{"formula": "ZnSiN2 (zinc silicon nitride)", "sg": "R3m", "case": "(11-20) facet, film 9.3 angstroms in thickness", "xc": "PBE+D3(BJ)", "computed band gap [eV]": 1.2}
{"formula": "wurtzite cadmium monosulfide", "sg": "P63mc", "case": "(11-20) facet, film 8.4 angstroms in thickness", "xc": "PBE0@PBE", "computed band gap [eV]": 3.4, "experiment": "bulk CdS (P63mc): band gap = 2.5 eV"}
{"formula": "gallium aluminum antimonide (GaAlSb2)", "sg": "R3m", "case": "(11-20) facet, film 6.5 angstroms in thickness", "xc": "PBE+D3(BJ)", "computed band gap [eV]": 0.0}
{"formula": "fluorite-type cobalt disilicide", "case": "(1 1 0) facet, film 9.4 angstroms in thickness", "xc": "DFT-r2SCAN", "computed band gap [eV]": 0.0}
{"formula": "AlB2N3", "sg": "Cc", "xc": "HSE06@PBE", "computed band gap [eV]": 4.6}
{"formula": "indium gallium aluminum phosphide (InGa2AlP4)", "sg": "Cm", "case": "(0 1 0) facet, film 7.8 angstroms in thickness", "xc": "HSE06@PBE", "computed band gap [eV]": 2.4}
{"formula": "SiO2 (silicon(IV) oxide)", "sg": "I-4", "xc": "AM05", "computed band gap [eV]": 6.1, "experiment": "SiO2 (quartz, P3121): band gap = 9.0 eV (approximate)"}
{"formula": "BiSb3TeSe5", "case": "2D form", "xc": "PBEsol+D3(BJ)", "computed band gap [eV]": 0.6}
{"formula": "scandium aluminum indium nitride (Sc2AlInN4)", "sg": "Pmmm", "xc": "B3LYP", "computed band gap [eV]": 2.4}
{"formula": "BiSbTe3", "sg": "P2/m", "xc": "DFT-HSE06", "computed band gap [eV]": 0.4}
{"formula": "rock-salt SnSe", "sg": "Fm-3m", "case": "(001) surface, 12.1 Å film", "xc": "DFT-HSE06", "computed band gap [eV]": 0.8, "experiment": "bulk SnSe (Pnma): band gap = 0.85 eV (300 K, infrared absorption edge)"}
{"formula": "In3GaAs2Sb2", "sg": "Pmm2", "xc": "HSEsol", "remark": "doubtful: the step to a band edge, which was taken from another method's bands, may not hold here", "computed band gap [eV]": 0.0}